[hybrid DFT (HSE06)] Hg3GeO2F6 (P-3m1): theoretical smallest direct band-gap energy Eg,dir = 3.70 eV, theoretical Eg (with SOC) = 3.49 eV, theoretical min. direct gap (incl. SOC) = 3.49 eV
[hybrid DFT (HSE06)] C12H14N2OS (P-1): theoretical smallest direct band-gap energy Eg,dir = 4.20 eV, theoretical Eg (with SOC) = 4.15 eV
[hybrid DFT (HSE06)] usovite-type Ba2CaMnFe2F14: theoretical smallest direct band-gap energy Eg,dir = 2.74 eV
[hybrid DFT (HSE06)] SrCrF4 (I4/mcm): theoretical smallest direct band-gap energy Eg,dir = 4.97 eV
[hybrid DFT (HSE06)] RbMgAlSb2 (C2/m): theoretical smallest direct band-gap energy Eg,dir = 1.39 eV, theoretical Eg (with SOC) = 1.15 eV, theoretical min. direct gap (incl. SOC) = 1.22 eV
[hybrid DFT (HSE06)] Pb2(SO4)F2 (C2/c): theoretical smallest direct band-gap energy Eg,dir = 5.15 eV, theoretical Eg (with SOC) = 4.54 eV, theoretical min. direct gap (incl. SOC) = 4.67 eV
[hybrid DFT (HSE06)] Na3SiTe3 (P21/c): theoretical smallest direct band-gap energy Eg,dir = 2.74 eV, theoretical Eg (with SOC) = 2.65 eV, theoretical min. direct gap (incl. SOC) = 2.67 eV
[hybrid DFT (HSE06)] Tl2CdBr4 (Pbam): theoretical smallest direct band-gap energy Eg,dir = 3.70 eV, theoretical Eg (with SOC) = 3.23 eV, theoretical min. direct gap (incl. SOC) = 3.43 eV
[hybrid DFT (HSE06)] BaGa2Cl8 (P2/c): theoretical smallest direct band-gap energy Eg,dir = 5.91 eV, theoretical Eg (with SOC) = 5.91 eV
[hybrid DFT (HSE06)] Au3SbS3 (R3c): theoretical smallest direct band-gap energy Eg,dir = 2.32 eV, theoretical Eg (with SOC) = 1.91 eV, theoretical min. direct gap (incl. SOC) = 2.11 eV
[hybrid DFT (HSE06)] Na2CeCl5 (Cmcm): theoretical smallest direct band-gap energy Eg,dir = 4.74 eV
[hybrid DFT (HSE06)] Cs2LaUSe4 (P2/m): theoretical smallest direct band-gap energy Eg,dir = 0.94 eV
[r2SCAN+U] HgFeHF6 (P1): theoretical smallest direct band-gap energy Eg,dir = 3.31 eV, theoretical Eg (with SOC) = 3.03 eV
[hybrid DFT (HSE06)] AsN2H6 (P-1): theoretical smallest direct band-gap energy Eg,dir = 0.61 eV, theoretical Eg (with SOC) = 0.60 eV
[hybrid DFT (HSE06)] C5H8AgBrN2 (C2/m): theoretical smallest direct band-gap energy Eg,dir = 3.85 eV, theoretical Eg (with SOC) = 3.61 eV
[hybrid DFT (HSE06)] Ba2YCu2InO7 (P4/mmm): theoretical smallest direct band-gap energy Eg,dir = 3.12 eV
[hybrid DFT (HSE06)] CuCoF6 (P-1): theoretical smallest direct band-gap energy Eg,dir = 3.40 eV
[hybrid DFT (HSE06)] FrRbH2Cl4 (I422): theoretical smallest direct band-gap energy Eg,dir = 6.56 eV, theoretical Eg (with SOC) = 6.42 eV, theoretical min. direct gap (incl. SOC) = 6.43 eV
[hybrid DFT (HSE06)] Ca2BN2F (Pnma): theoretical smallest direct band-gap energy Eg,dir = 4.13 eV, theoretical Eg (with SOC) = 4.13 eV
[hybrid DFT (HSE06)] CdHF (Fmmm): theoretical smallest direct band-gap energy Eg,dir = 0.96 eV, theoretical Eg (with SOC) = 0.96 eV
[hybrid DFT (HSE06)] Fe5O8 (C2/m): theoretical smallest direct band-gap energy Eg,dir = 1.68 eV
[hybrid DFT (HSE06)] CsTlZnF4 (P21/m): theoretical smallest direct band-gap energy Eg,dir = 4.75 eV, theoretical Eg (with SOC) = 4.50 eV, theoretical min. direct gap (incl. SOC) = 4.56 eV
[hybrid DFT (HSE06)] Ba2PtSnO6 (R-3m): theoretical smallest direct band-gap energy Eg,dir = 2.78 eV, theoretical Eg (with SOC) = 2.71 eV, theoretical min. direct gap (incl. SOC) = 2.72 eV
[hybrid DFT (HSE06)] paraelectric SbSI: theoretical smallest direct band-gap energy Eg,dir = 2.39 eV, theoretical Eg (with SOC) = 2.03 eV, theoretical min. direct gap (incl. SOC) = 2.16 eV; vs experiment: smallest direct gap = 1.88 eV (paraelectric, along c, 298 K, E parallel to c, absorption edge), optical gap = 1.95 eV (paraelectric, 300 K, optical absorption edge)
[hybrid DFT (HSE06)] LiNp2I8 (P-1): theoretical smallest direct band-gap energy Eg,dir = 0.44 eV
[GW (G0W0@r2SCAN)] SiB3 (Imma): theoretical smallest direct band-gap energy Eg,dir = 2.26 eV, quasiparticle renormalization factor Z at the VBM = 0.78, Z(CBM) = 0.78; vs experiment: band gap = 2.0 eV (diffuse reflectance)
[hybrid DFT (HSE06)] CuGa3P2Se2 (P-4m2): theoretical smallest direct band-gap energy Eg,dir = 1.57 eV, theoretical Eg (with SOC) = 1.55 eV
[hybrid DFT (HSE06)] KReF6 (R-3m): theoretical smallest direct band-gap energy Eg,dir = 1.79 eV
[DFT (r2SCAN)] LiIrTl2H6 (P-3m1): theoretical smallest direct band-gap energy Eg,dir = 2.62 eV, theoretical Eg (with SOC) = 2.10 eV
[GW (G0W0@r2SCAN)] wurtz-stannite AgCd2GaSe4 (Pmn21): theoretical smallest direct band-gap energy Eg,dir = 1.67 eV, quasiparticle renormalization factor Z at the VBM = 0.76, Z(CBM) = 0.80, theoretical Eg (with SOC) = 1.61 eV, theoretical min. direct gap (incl. SOC) = 1.61 eV; vs experiment: band gap = 1.7 eV (293 K, optical absorption edge)
[DFT (r2SCAN)] Rb2Zn2Si8O19 (C2): theoretical smallest direct band-gap energy Eg,dir = 5.11 eV
[hybrid DFT (HSE06)] Fr2TeS2 (Cmc21): theoretical smallest direct band-gap energy Eg,dir = 2.14 eV, theoretical Eg (with SOC) = 2.07 eV, theoretical min. direct gap (incl. SOC) = 2.10 eV